Computed values

r²SCAN gives Mg3AuRh4 [I4/mmm] a mean atomic volume of 15 Å3/atom.
GGA-PBEsol predicts that AgCu2La2 [Immm] has a mean atomic volume of 21 Å3/atom.
r²SCAN+D3(BJ)-ATM predicts that C7H5F2NO [P21] (at 2 GPa) has a mean atomic volume of 9 Å3/atom. Measurements on C7H5F2NO (P21) at ambient pressure find a volume of 10.34 Å³/atom (123 K, diffraction).
PET-OMat-S (machine-learned potential) gives SnAl2ZnN4 [Pm] (Pm order with 46% unlike pairs) a mean atomic volume of 12 Å3/atom.
HSE predicts that Al3Pd2 [P63/mmc] has a mean atomic volume of 17 Å3/atom.
PET-OMAD-S (machine-learned potential) predicts that Au3In3S3Te2Se [Cm] has a mean atomic volume of 28 Å3/atom.
PET-OMAD-S (machine-learned potential) gives SnGaPt4Y4 [P4/m] a mean atomic volume of 21 Å3/atom.
GGA-PBEsol predicts that Ga3Al3AgSr [P4mm] has a mean atomic volume of 20 Å3/atom.
GGA-PBEsol gives Sr2Cs2AsSb [P4mm] a mean atomic volume of 43 Å3/atom.
SG4 predicts that InSc2Te [P63/mmc] has a mean atomic volume of 24 Å3/atom.
HSE predicts that Ni2CoMo2Si4 [P3m1] has a mean atomic volume of 14 Å3/atom.
r²SCAN predicts that HgPb2SSe2 [I4mm] has a mean atomic volume of 27 Å3/atom.
SevenNet-l3i5 (machine-learned potential) gives RuTl2Cl2Br4 [C2/m] (-2.25% biaxial strain in the (010) plane) a mean atomic volume of 30 Å3/atom.
r²SCAN predicts that Sn3GaMn4 [R3] has a mean atomic volume of 18 Å3/atom.
DFT-LDA gives SnCoLa5 [P4/mmm] (-2.4% biaxial strain in the (001) plane) a mean atomic volume of 27 Å3/atom.
r²SCAN gives IrTi [Pm-3m] (at 12 GPa) a mean atomic volume of 14 Å3/atom. Experimentally, IrTi (P4/mmm) at ambient pressure has a volume of 14.74 Å³/atom (diffraction).